DFT results

Crystal; Symmetry; Case; experiment; Method; Remark; Result
ordered In₀.₂₅Ga₀.₇₅Se; -; isolated sheet; -; HSE; -; "calculated maximum gap around the Fermi energy 2.586 eV; calculated electronic gap between occupied and empty levels 2.586 eV"
cubic ordered Sr₀.₂₅Ca₀.₇₅O; Pm3̄m, no. 221; -; -; DSH; -; "calculated maximum gap around the Fermi energy 6.852 eV; calculated electronic gap between occupied and empty levels 6.852 eV"
orthorhombic Ca₃SnF₂; Cmcm, no. 63; sodium at the calcium position (4-fold site), on 1 of 12 sublattice sites; -; r2SCAN+D3(BJ); -; "calculated maximum gap around the Fermi energy 1.220 eV; calculated electronic gap between occupied and empty levels 0.000 eV"
tetragonal KTlCl₂; P4/mmm, no. 123; strontium at the potassium position, on 1 of 8 sublattice sites; -; HSE; -; "calculated maximum gap around the Fermi energy 2.880 eV; calculated electronic gap between occupied and empty levels 0.000 eV"
monoclinic ordered Sn₀.₃Ge₀.₃Si₀.₄; Cm, no. 8; neutral interstitial germanium, 30-atom simulation cell; -; B3PW91; -; "calculated maximum gap around the Fermi energy 0.647 eV; calculated electronic gap between occupied and empty levels 0.647 eV"
delafossite CuGaO₂; -; zirconium at the copper position, 25% Zr substitution; undoped CuGaO2 (R-3m): band gap = 2.55 eV (powder, optical absorption); HSE; doubtful: the cells may be in different spin or electronic states, so their differences needn't come from the stated change; "calculated maximum gap around the Fermi energy 1.131 eV; calculated electronic gap between occupied and empty levels 0.000 eV"
antifluorite Li₂S; Fm3̄m, no. 225; neutral interstitial hydrogen atom, 48-atom simulation cell; -; GGA-PBEsol; -; "calculated maximum gap around the Fermi energy 1.541 eV; calculated electronic gap between occupied and empty levels 0.777 eV"
monoclinic Ti₃SiO₈; Cm, no. 8; neutral titanium-site vacancy (4-fold site), 36-atom simulation cell; -; r2SCAN+D3(BJ); -; "calculated maximum gap around the Fermi energy 2.220 eV; calculated electronic gap between occupied and empty levels 0.586 eV"
monoclinic CaAlSiN₃; P2₁, no. 4; neutral interstitial oxygen atom, 36-atom simulation cell; undoped CaAlSiN3 (Cmc21): optical gap = 5.3 eV (powder, absorption edge, approximate, diffuse reflection); HSE; -; "calculated maximum gap around the Fermi energy 5.024 eV; calculated electronic gap between occupied and empty levels 5.024 eV"
orthorhombic AgCo₂GaF₈; Cmmm, no. 65; lead at the silver position, on 1 of 4 sublattice sites; -; vdW-DF2; "not the ground state; doubtful"; calculated maximum gap around the Fermi energy 0.394 eV
monoclinic AcCN₂F; P2₁/m, no. 11; boron at the carbon position, on 1 of 6 sublattice sites; -; HSEsol; -; "calculated maximum gap around the Fermi energy 3.397 eV; calculated electronic gap between occupied and empty levels 1.107 eV; M_tot per cell 1 μ_B; maximum local spin moment 0.408 μ_B"
trigonal SrPtPoO₆; P312, no. 149; neutral oxygen-site vacancy, 27-atom simulation cell; -; HSE; doubtful: the cell isn't fully relaxed; "calculated maximum gap around the Fermi energy 1.663 eV; calculated electronic gap between occupied and empty levels 1.663 eV"